Computed values

Formula, Symmetry, Case, expt., Functional, Remark, Result
ScGaAl2O6, #146, -, -, RPBE, -, conduction-band effective mass 0.43 m_e
SrMnIn2, #129, -, -, PBE, -, magnetic moment per atom 0.00 μ_B/atom
Ge2BiSb3Te8, #8, -, -, revTPSS, doubtful: it includes the strain energy of another functional's geometry, E_f -0.06 eV/atom
LaCoCu12, #226, -, -, PBE, -, volume 13.9 Å³/atom
CaFe2PAs, #107, -, -, LAK, -, volume 15.6 Å³/atom
TaMoC2, #123, -, -, r2SCAN, -, mean density of states in a window of roughly ±0.2 eV centred on EF 0.445 states/eV per atom; mean carrier speed at the Fermi energy 7.161 10⁵ m/s; G_Hill 197.5 GPa; E_Hill 496.8 GPa; elastic modulus C11 593.9 GPa; elastic modulus C12 264.6 GPa
4H-ZnS, P63mc, "+1.5% biaxial strain in the (0001) plane, other dimensions held", unstrained ZnS (phase not stated): electron mass 0.27 m_e, PBE, -, conduction-band effective mass 0.17 m_e
Fe3AlH, #221, FM state, -, SCAN, -, mean density of states in a window of roughly ±0.4 eV centred on EF 0.470 states/eV per atom; spin polarisation in the vicinity of the Fermi level -31.58 %; largest single-site spin moment (m_max) 2.383 μB
Pb3Zr2SnO9, Pm, -, -, rSCAN, -, conduction-band effective mass 0.39 m_e
Ba2SrNi6P6, #71, -, -, PBE, -, E_f -0.80 eV/atom
Zn3P2, #224, -, "Zn3P2 (tetragonal, P42/nmc): formation enthalpy -159 kJ/mol (298 K)", PBEsol, -, E_f 0.00 eV/atom
TaNb2BiO10, #38, -, -, PBE, -, volume 18.1 Å³/atom
MgTe, P6422, -, MgTe (F-43m): band gap 3.6 eV, PBE, -, theoretical Eg 1.76 eV
MnPd, #221, -, "MnPd (P4/mmm): band gap 0 eV (metallic, no gap)", LAK, not the ground state, theoretical Eg 0.00 eV
SiC3, #115, "+4.5% (001) biaxial strain, out-of-plane dimension fixed", -, TPSS, -, ΔE vs. the undeformed cell 58.87 meV/atom; ⟨σ∥⟩ (tension positive) 23.74 GPa
L12 TaRh3, -, -, -, MACE-MPA-0 (machine-learned potential), -, bulk elastic modulus 283 GPa